Calculated properties

At the r2SCAN meta-GGA level, Tl2GeTe3O12 (R-3m) shows a cell volume per atom of 13.9 Å³/atom.
According to r2SCAN+rVV10, NpHI6 (C2/m) has a cell volume per atom of 39.0 Å³/atom.
According to r2SCAN+rVV10, MnCs6Te4 (P63mc) has a cell volume per atom of 48.5 Å³/atom.
At the r2SCAN meta-GGA level, ZnCuPtNb (F-43m) shows a cell volume per atom of 14.7 Å³/atom.
At the r2SCAN+rVV10 level, Nb2SnTe4 (P21/c) shows a cell volume per atom of 28.0 Å³/atom.
At the r2SCAN+rVV10 level, gallium(III) selenide (C2/m) shows a cell volume per atom of 25.1 Å³/atom. As measured, Ga2Se3 (Cc) has a volume of 24.56 Å³/atom (diffraction).
According to r2SCAN meta-GGA, Ga3Au3Y (P21/m) has a cell volume per atom of 18.9 Å³/atom.
At the r2SCAN meta-GGA level, Os4NdB4 (P42/n) shows a cell volume per atom of 12.8 Å³/atom. Experiment gives it a volume of 12.71 Å³/atom (diffraction).
According to r2SCAN+rVV10, Pa3Rb2CsS8 (Cm) has a cell volume per atom of 33.6 Å³/atom.
At the r2SCAN+rVV10 level, C15H13N3O3 (P-1) shows a cell volume per atom of 9.7 Å³/atom.
According to r2SCAN+rVV10, NaKGe2Cl6 (C2/c) has a cell volume per atom of 29.0 Å³/atom.
At the r2SCAN meta-GGA level, YRa2O3Cl (P4/nmm) shows a cell volume per atom of 21.6 Å³/atom.
At the r2SCAN meta-GGA level, Ba2PdAu (Fm-3m) shows a cell volume per atom of 30.2 Å³/atom.
At the r2SCAN meta-GGA level, ZnPd6V (P4/mmm) shows a cell volume per atom of 14.5 Å³/atom.
According to r2SCAN meta-GGA, CaIr3Sn7 (R-3c) has a cell volume per atom of 21.4 Å³/atom.
According to r2SCAN meta-GGA, GaMg2LaGe (I4mm) has a cell volume per atom of 22.6 Å³/atom.